Computed values

HSE06 run on Cd₂Cs₂SPo₂ (C2/m, monoclinic), neutral native cadmium interstitial (Cdᵢ), 28-atom cell, chemical potentials of the pure elements (remark: doubtful: it includes the strain energy of another functional's geometry) finished: formation enthalpy = 1.38 eV
HSE12s run on Ni4Cu3 (I4/mmm), (100) surface, 3.7 Å film finished: magnetization M = 0.57 Bohr magnetons per atom
HSE06 run on ZnCaSrS₃ (Cmcm, orthorhombic) finished: median optical transition energy = 7.322 eV
LDA (VWN) run on Al₃Ti, (111) film, thickness ≈ 9 Å, Rh substituted for the outermost Al finished: density of electronic states g(E) within roughly 0.2 eV on either side of the Fermi level = 0.798 states/eV per atom
PBEsol run on Ti5P3 (P63/mcm), neutral Ti vacancy (5-fold site), 32-atom cell, P-rich finished: formation enthalpy = 0.47 eV
HSE06 run on Sc3Mn2PdGe3 (Amm2) (remark: not the ground state) finished: calculated band gap = 0.00 eV
GAM run on ZnAu₅Pd₂ (Pbam, orthorhombic) finished: density of electronic states g(E) within roughly 0.4 eV on either side of the Fermi level = 0.269 states/eV per atom
GAM run on PtCoCa₂N (P4/mmm, tetragonal), neutral cobalt antisite on the platinum site (CoPt), 30 atoms per supercell finished: density of electronic states g(E) within roughly 0.4 eV on either side of the Fermi level = 0.583 states/eV per atom, spin polarization ratio near the Fermi energy = -24.68 %, total magnetic moment per cell = 2.388 μB, maximum spin magnetic moment on a single atom = 1.820 μB
r2SCAN run on Sr2Pt2SiGe5 (Amm2) finished: density of electronic states g(E) within roughly 0.4 eV on either side of the Fermi level = 0.310 states/eV per atom
r2SCAN run on Ag₆Pt₇ (10-11) (R-3m, rhombohedral), 13.5 Å thin film finished: density of electronic states g(E) within roughly 0.2 eV on either side of the Fermi level = 0.538 states/eV per atom
mBEEF run on La₄Ge₂As (I-42d, tetragonal), bismuth dopant on an arsenic site (BiAs), site fraction 1/4 (remark: doubtful: it includes the strain energy of another functional's geometry) finished: substitutional energy = 1.06 eV
PBEsol run on GaRuCaSr (Pm, monoclinic) finished: average volume per atom = 30.1 Å^3/atom
HSE06 run on Sn₂TlBr₅ (Fmmm, orthorhombic), germanium dopant on a tin site (GeSn), site fraction 1/8 (remark: doubtful: it includes the strain energy of another functional's geometry) finished: substitutional energy = 0.67 eV
PBEsol run on Co₂Ru₅ (11-20) (R-3m, rhombohedral), 5.3 Å thin film finished: magnetization M = 0.46 Bohr magnetons per atom
HSE06 run on PtNi2B (Cmcm), neutral Ni vacancy, 24-atom cell finished: density of electronic states g(E) within roughly 0.4 eV on either side of the Fermi level = 0.357 states/eV per atom
r2SCAN run on AgPt₈ (0001) (P-31m, trigonal), 20.4 Å thin film finished: surface energy = 1.58 J/m2
HSE06 run on Pb₂RbBr₅ (Fmmm, orthorhombic) finished: calculated largest gap near EF = 3.900 eV, calculated E_gap (HOMO-LUMO) = 3.900 eV; vs expt.: Pb2RbBr5 (tetragonal (NH4)Pb2Br5 type, I4/mcm): optical gap = 3.36 eV (powder, 300 K, diffuse reflectance UV-Vis)
PBEsol run on TlSbO₄ (100) (Cmmm, orthorhombic), 10.3 Å thin film (remark: doubtful) finished: work function = 7.00 eV
PET-OMat-S (machine-learned potential) run on MoVS4, neutral S vacancy (next to 2 Mo and 1 V) in a sheet, 36-atom cell, from the pure elements finished: formation enthalpy = 2.76 eV
r2SCAN+SOC run on Sc8As3PTe3 (R-3m), neutral As-on-Te antisite, 30-atom cell, from the pure elements (remark: doubtful: it includes the strain energy of another functional's geometry) finished: formation enthalpy = -0.32 eV
PBEsol run on Pd₈Si₂S (C2/m, monoclinic) finished: ΔEf = -0.52 eV per atom
HSE06 run on PdLiH (P4/mmm, tetragonal), neutral hydrogen vacancy defect (VH), 48 atoms per supercell finished: density of electronic states g(E) within roughly 0.4 eV on either side of the Fermi level = 0.109 states/eV per atom
PBEsol run on Li2MgCl4 (Cmmm), Zn substituting for Mg, 1 in 4 finished: substitutional energy = 2.35 eV
r2SCAN run on Ag2CuInSe4 (I-42m), (100) surface, 14.2 Å film finished: mean nearest-neighbour (NN) spacing = 2.457 Å, slab thickness between the outermost nuclei = 13.35 Å, minimum distance between any two atoms = 2.378 Å